formula, space group, system, experiment, functional, remark, result
cesium sodium gallium hydride (Cs2NaGaH6), #225, at the lattice parameters of Cs2NaInH6, -, DD-RSH-CAM, -, computed bandgap 2.95 eV
scandium aluminum nitride (ScAl2N3), #119, "ε_[001] = -1%, uniaxial", -, r2SCAN, -, mean atomic volume 11.7 Å3/atom
chalcopyrite zinc germanium diphosphide, -, "(110) biaxial strain, ε = -0.5%", "unstrained ZnGeP2 (chalcopyrite, I-42d): band gap 2.2 eV (0 K, direct)", HSE06, -, computed bandgap 1.92 eV
Mg2Cd2STe3, #8, -, -, PBEsol, -, average electron effective mass 0.14 m₀
cobalt nickel magnesium nitride (Co2NiMgN), #123, -, -, PET-OMat-S (machine-learned potential), -, lowest zone-centre optic mode frequency (negative when imaginary) 158.2 cm-1
cesium rubidium sulfide (CsRbS2), #44, -, -, HSEsol, -, computed bandgap 2.75 eV
Pt7Ag intermetallic, #225, -, -, PBEsol+SOC, doubtful, electronic DOS in a window of about ±0.2 eV centered on the Fermi energy 1.244 states/eV per atom
Ge6SSe4Te, #156, -, -, PBEsol, -, elastic constant C33 56.39 GPa; elastic constant C44 36.70 GPa; Poisson's ratio (Voigt–Reuss–Hill average) 0.235; longitudinal sound speed in the polycrystalline material 3.965 km s⁻¹; isotropic aggregate V_S 2.333 km s⁻¹; Debye temperature from elastic constants 274.0 K
RhNiCu6 intermetallic, #123, -, -, PET-OMat-S (machine-learned potential), -, arithmetic mean of the Voigt and Reuss shear moduli 50.59 GPa; Hill-averaged Young's modulus 137.6 GPa; elastic constant C11 190.3 GPa; elastic constant C12 150.1 GPa; elastic constant C13 148.8 GPa; elastic constant C33 192.1 GPa
Ba2MgCdZn2Se6, C2/m, +0.8% biaxial strain in the (010) plane, -, r2SCAN, -, lattice parameter along the a axis 14.16 Å; lattice parameter b 4.135 Å; lattice constant c 10.78 Å; theoretical density 5.348 g/cm³; ⟨d_NN⟩ 2.659 Å; shortest bond length from Zn to its first coordination sphere 2.436 Å
lanthanum yttrium vanadium oxide (LaYV2O8), #119, -, -, PBEsol, -, low-frequency dielectric constant 12.3
silver manganese indium sulfide (AgMnInS3), #1, -, -, PBEsol+DMFT, -, largest persistent d-electron local moment in the paramagnet 4.710 Bohr magnetons; highest instantaneous on-site magnetic moment of the d electrons 4.741 Bohr magnetons
beta-trigermanium tetranitride, #176, at 10 gigapascals, Ge3N4 (phase not stated): static permittivity 6.5 (film), r2SCAN+D3(BJ)-ATM, -, low-frequency dielectric constant 9.4
W2TiMoTe8, P3m1, -, -, OFR2, doubtful: it includes the strain energy of another functional's geometry, enthalpy of formation -0.29 eV per atom
SrMgAg2 intermetallic, #166, -, -, PBEsol, -, room-temperature resistivity 8.3 μΩ-cm
lutetium bismuth oxide (LuBiO3), #148, -, -, SCAN0, -, computed lowest direct band-gap energy E_dir 4.658 eV
niobium(II) oxide, #187, -, -, HSE06, without LO-TO splitting, ω_max(Γ) 402 cm-1
Ba4PbO5, I4, -, -, HSE06, -, mean atomic volume 20.6 Å3/atom
LaCuZnGa2 intermetallic, #119, -, -, MACE-MPA-0 (machine-learned potential), -, bulk modulus 70 GPa
rubidium gold telluride (RbAuTe), #194, -, volume 32.81 Å³/atom (diffraction), r2SCAN, -, mean atomic volume 33.9 Å3/atom
MoCl6, P-31m, -, -, rVV10, -, lowest zone-centre optic mode frequency (negative when imaginary) 67.12 cm-1
SiGe, #164, -, "Si0.5Ge0.5 (alloy, amorphous): optical gap 1.45 eV (film, hydrogenated a-Si,Ge:H, about 50 at.% Ge, glow discharge, Tauc plot)", HSE06, -, computed bandgap 0.77 eV
tin germanide (Sn3Ge2), #160, -, -, HISS, -, mean atomic volume 29.4 Å3/atom
Y3AsTe2, #164, "(0001) biaxial strain, ε = +0.75%", -, PBEsol, -, electronic DOS in a window of about ±0.2 eV centered on the Fermi energy 0.452 states/eV per atom; strain energy E_s 0.916 meV/atom; direction-averaged in-plane stress σ_ip (positive for tension) 0.687 GPa